{"formula": "RuAl3", "sg": "P4_2/mnm, #136", "xc": "HSE06@PBE", "calculated Eg [eV]": 0.5}
{"formula": "LiHgB2C2", "sg": "P-3m1", "xc": "DFT (r2SCAN)", "calculated Eg [eV]": 0.0}
{"formula": "rhombohedral CdSnO3", "measured": "band gap 3.07 eV (ilmenite)", "xc": "GLLB-SC", "calculated Eg [eV]": 3.1}
{"formula": "MgZn2O3", "sg": "P3m1, #156", "measured": "MgZn2O3 (alloy, P63mc): band gap 3.99 eV (film, optical transmission)", "xc": "DFT (PBEsol)", "calculated Eg [eV]": 1.1}
{"formula": "ordered GaP0.25As0.75", "sg": "Pm, #6", "case": "at 2 gigapascals", "measured": "GaP0.25As0.75 (alloy, F-43m): band gap 1.72 eV (film, photoluminescence)", "xc": "DFT (PBEsol)", "calculated Eg [eV]": 0.8}
{"formula": "2H-WSSe", "case": "(0001)-plane biaxial strain: +1%", "measured": "WSSe (P3m1): optical gap 1.9 eV (film, 1 layer, 0 K, photoluminescence)", "xc": "HSE06@PBE", "calculated Eg [eV]": 1.2}
{"formula": "K2PtCl6", "sg": "Fm-3m, #225", "case": "same cell size and shape as K2PtBr6", "xc": "TPSS", "calculated Eg [eV]": 2.3}
{"formula": "Zn2CdPbO4", "sg": "P4mm, #99", "xc": "hybrid DFT (HSE06)", "remark": "doubtful: the step to a band edge, which was taken from another method's bands, may not hold here", "calculated Eg [eV]": 0.9}